With PBEsol, we obtain for KH2PO3Te (Cm) (-1.2% uniaxial strain along [010]) a V/N of 16.2 A^3/atom.
With MACE-MPA-0 (machine-learned potential), we obtain for Mg6S5Se (P3m1) a V/N of 23.9 A^3/atom.
With LDA, we obtain for PbSiP2 (R3m) (at 2 GPa) a V/N of 23.5 A^3/atom.
Calculations on NaCl-type silver chloride with revPBE yield a V/N of 23.4 A^3/atom. As measured, it has a volume of 21.33 Å³/atom (diffraction).
With SevenNet-l3i5 (machine-learned potential), we obtain for Ta (Im-3m) (+0.8% uniaxial strain along [110]) a V/N of 18.3 A^3/atom. Measurements on unstrained Ta (Im-3m) find a volume of 18.01 Å³/atom (diffraction).
Calculations on silver subfluoride (Ag2F) (P-3m1) with PBEsol yield a V/N of 14.4 A^3/atom. As measured, it has a volume of 14.56 Å³/atom (diffraction).
With LDA, we obtain for InAlSe3 (R32) a V/N of 22.7 A^3/atom.
Calculations on Pd2NiCd (Pmm2) (spins ferromagnetic) with LDA yield a V/N of 14.1 A^3/atom.
With PBEsol, we obtain for barium antimonate (BaSb2O6) (P-31m) a V/N of 15.9 A^3/atom. In the lab, it shows a volume of 15.59 Å³/atom (294 K, diffraction).
Calculations on orthorhombic lanthanum scandate (-2% biaxial strain parallel to (001)) with PBEsol yield a V/N of 12.8 A^3/atom. Measurements on unstrained LaScO3 (Pnma) find a volume of 13.31 Å³/atom (diffraction).
With optB88-vdW, we obtain for In4Se3S (P3m1) (P3m1-type order, 0% pairs of dissimilar atoms) a V/N of 30.0 A^3/atom.
With LDA, we obtain for Ta2WMoS8 (Pmm2) a V/N of 17.6 A^3/atom.